Task: estimate the hybrid DFT (HSE06) result for cubic YRhAgZn [F-43m] (remark: without LO-TO splitting).
Answer: highest optical phonon frequency at Γ 181 1/cm

Task: estimate the DFT (r2SCAN) result for tetragonal FeMn3Al4 [P4/mmm].
Answer: average volume per atom 13.0 Å3/atom

Task: estimate the hybrid DFT (HSE06) result for monoclinic Y6AsPS4 [C2/m].
Answer: computed band gap 0.00 eV

Q: What does PET-OMAD-S (machine-learned potential) give for orthorhombic HfTaNi4Si4 [Cmmm] (at 5 GPa) (remark: without LO-TO splitting)?
A: The highest optical phonon frequency at Γ is 567 1/cm.

Q: What does DFT (PBEsol) give for rhombohedral BeZn4S4Te [R3m]?
A: The E_form is -0.70 eV/atom.

Task: estimate the PBEsol+U+D3(BJ)-ATM result for tetragonal Li2HgBr4 [P-42m].
Answer: average volume per atom 26.5 Å3/atom

Task: estimate the hybrid DFT (HSE06) result for hexagonal ZrRuSn [P-62m] (remark: doubtful: it includes the strain energy of another functional's geometry).
Answer: E_form -0.72 eV/atom

Q: What does DFT (r2SCAN) give for rhombohedral Mn2Pb3Se2Te3 [R3m] (remark: not the ground state)?
A: The wavenumber of the lowest-lying optical phonon at the Brillouin zone centre (negative if imaginary) is 33.18 1/cm.

Q: What does hybrid DFT (HSE06) give for tetragonal Sr4GeTe5 [I4/mmm]?
A: The computed band gap is 1.63 eV.

Q: What does PBEsol+DMFT give for TaRhCu2 [I4/mmm]?
A: The largest long-lived d-shell local moment in the paramagnetic state is 0.039 Bohr magnetons, the largest equal-time local magnetic moment of any d shell is 1.207 Bohr magnetons and the effective mass enhancement is 1.021.

Q: What does r²SCAN+rVV10 give for trigonal MgBe2F6 [P-31m]?
A: The average volume per atom is 8.4 Å3/atom.

Experiment gives LiCaBO3 (Pbca) a volume of 10.30 Å³/atom (diffraction).
Task: estimate the DFT (PBEsol) result for triclinic lithium calcium borate (LiCaBO3) [P-1].
Answer: average volume per atom 11.0 Å3/atom

Q: What does DFT (PBEsol) give for tetragonal B5N4Sb [I-4]?
A: The polycrystalline shear wave velocity is 6.511 km s⁻¹ and the elastic Debye temperature θD is 1073 K.

In the lab, SrO (Fm-3m) shows a volume of 14.99 Å³/atom (diffraction).
Task: estimate the DFT (PBEsol) result for rock salt strontium monoxide [Fm-3m].
Answer: average volume per atom 16.8 Å3/atom

Q: What does hybrid DFT (HSE06) give for Rb2ThAu2Se4 [C2/m] (on the lattice of Rb2ThAu2Te4)?
A: The computed minimum vertical band gap is 1.851 eV.

Q: What does GFN1-xTB (tight binding) give for trigonal ordered Sn0.375Ge0.25Si0.375 [P3m1] (at 0.5 GPa)?
A: The average volume per atom is 26.1 Å3/atom.